Ti2Mo8Ge3Si3 (space group No. 1), neutral Ti-on-Ge antisite defect (Ti_Ge) (next to 2 Ge and 8 Mo), 32-atom supercell, referenced to the pure elements by TM (remark: doubtful: it includes the strain energy of another functional's geometry) → E_form 1.16 eV
GaAlBP3 (space group No. 8), neutral interstitial Li (Li_i), 36-atom supercell, referenced to the pure elements by hybrid DFT (HSE06) (remark: doubtful: it includes the strain energy of another functional's geometry) → E_form 1.13 eV
W2FeB2 (space group No. 127), Cu replacing Fe (Cu_Fe), 1 in every 6 substituted by PBEsol+DMFT → largest persistent d-electron local moment in the paramagnet 1.449 Bohr magnetons, largest instantaneous d-shell magnetic moment 2.102 Bohr magnetons
CaInBr3 (space group No. 63) by DFT (r2SCAN) → cell volume per atom 32.8 Å³/atom
NaCeSe2 (space group No. 166), neutral Ce vacancy (V_Ce), 28-atom supercell, referenced to the pure elements by DFT (PBEsol) → E_form 3.60 eV
Hf3Zr2Se7Te3 (space group No. 156), I replacing Se (I_Se) (site 6 of 7), 1 in every 21 substituted by MS-B86bl (remark: doubtful: it includes the strain energy of another functional's geometry) → substitution energy E_sub 0.85 eV
LaZn4 (110) surface (space group No. 63), 15.9 Å thick layer by SevenNet-l3i5 (machine-learned potential) (remark: doubtful) → E_surf 0.67 J/m²
Sc4Zr5 (space group I4/mmm), (110) surface, 6.7 Å film by hybrid DFT (HSE06) (remark: doubtful: it includes the strain energy of another functional's geometry) → E_surf 1.22 J/m²
Ag5SbS4 (space group Cmc21), Ti substituting for Sb, 1 in 4 by DFT (r2SCAN) → net spin magnetic moment per cell 1 Bohr magnetons, maximum atom-resolved spin moment 0.615 Bohr magnetons
Nb4InC2P (11-20) surface (space group No. 187), 8.0 Å thick layer by DFT (PBEsol) → calculated bandgap energy 0.00 eV
Co4Al3SiGe4 (space group No. 121) by DFT (PBEsol) → DOS within ~0.4 eV of E_F 0.611 states/eV per atom, mixing energy relative to CoSiGe and CoAlGe in the P4/nmm structure -1.809 meV per atom
Cd3Se2Te (010) surface (space group No. 44), 6.6 Å thick layer by hybrid DFT (HSE06) → electron affinity 3.74 eV
GdCu2In (space group Fm-3m), (110) surface, 4.6 Å film by DFT (r2SCAN) → E_vac − E_F 3.21 eV
wurtzite MnSe (10-10) surface, 7.2 Å thick layer by DFT (PBEsol) (remark: not the ground state) → E_surf 0.41 J/m²
LiBa2Sr2B3N6 (space group No. 69) by DFT (PBEsol) → cell volume per atom 15.5 Å³/atom
W2VSnS8 (space group No. 44), neutral S vacancy (Vac_S) (site 4 of 4), 24-atom simulation cell by PBEsol+DMFT → largest persistent d-electron local moment in the paramagnet 1.014 Bohr magnetons, largest instantaneous d-shell magnetic moment 1.966 Bohr magnetons
Ba2CuO4 (space group Fmmm) by DFT (r2SCAN) → unit-cell parameter a 5.668 Å, b-axis lattice constant 5.673 Å, cell length c 12.93 Å, ρ_calc 6.425 g/cc, mean nearest-neighbour distance 2.166 Å, mean separation ⟨d⟩ between copper and its 6 closest neighbors 1.973 Å
AlTiTaO6 (space group No. 102), neutral Al vacancy (V_Al), 36-atom simulation cell by DFT (r2SCAN) → mean radial shift ⟨Δr⟩ of the defect's first neighbours (negative if inward) 0.159 Å, maximum displacement of a host atom from its unrelaxed position 0.257 Å
Ti4AuInC2 (space group No. 187) by DFT (r2SCAN) → cell volume per atom 14.4 Å³/atom
TiVO4 (space group No. 29) by PBE0 (remark: doubtful: the cells may differ in a second way, such as a distortion that only some of them made, so their differences needn't come from the stated change) → calculated widest band gap in the vicinity of the Fermi level 3.237 eV, calculated energy gap between occupied and unoccupied states 3.237 eV
Sr4RhAg2 (space group No. 12) by HSE12 → calculated bandgap energy 0.00 eV
LiAlO2 (space group I41/amd), (110) surface, 9.6 Å film by GW (G0W0 from r2SCAN) (remark: doubtful) → calculated E_g^dir 6.727 eV
In3B2P2As3 (space group Cm), Si substituting for As (next to 1 B), 1 in 9 by HISS → DOS within ~0.4 eV of E_F 0.054 states/eV per atom
spinel CdIn2O4 (space group No. 227), neutral interstitial Zn (Zn_i), 28-atom supercell, referenced to the pure elements by DFT (r2SCAN) (remark: doubtful: it includes the strain energy of another functional's geometry) → E_form 2.89 eV
Rb2Au2SeTe (space group No. 38) by SG4 (remark: doubtful: it includes the strain energy of another functional's geometry) → ΔH_f -0.57 eV atom⁻¹
La5YIn6 (010) surface (space group No. 71), 7.7 Å thick layer by hybrid DFT (HSE06) → E_vac − E_F 3.61 eV
CoVO4 (space group C2/m), (001) surface, 17.8 Å film by DFT (r2SCAN) → E_surf 1.00 J/m²
Cr3W2 (space group No. 12) by rMS-RPBEl → DOS within ~0.4 eV of E_F 0.677 states/eV per atom
PrRh2Si2 (space group No. 139) by DFT (PBEsol) → DOS within ~0.2 eV of E_F 1.438 states/eV per atom, spin polarisation near the Fermi level 64.82 %, maximum atom-resolved spin moment 1.953 Bohr magnetons [experiment: ordered moment = 2.99 μB (polycrystal, for Pr, neutron diffraction)]
AsNbO4 (space group No. 2), neutral interstitial Cu (Cu_i), 36-atom simulation cell by DFT (PBEsol) (remark: doubtful: the moment doesn't fit the electron count, so bands are partly filled on this k-mesh) → calculated widest band gap in the vicinity of the Fermi level 2.103 eV, calculated energy gap between occupied and unoccupied states 0.000 eV
In4AlP4Sb (space group No. 8) by DFT (PBEsol) (remark: doubtful: it relaxed to a cell whose proportions differ from the given one's by over 8%) → lowest q = 0 optical phonon frequency ν_opt (minus sign if imaginary) 27.02 cm^-1
Sn2NiF6 (10-10) surface (space group No. 147), 5.1 Å thick layer by r2SCAN+rVV10 → magnetization M 0.22 μB/atom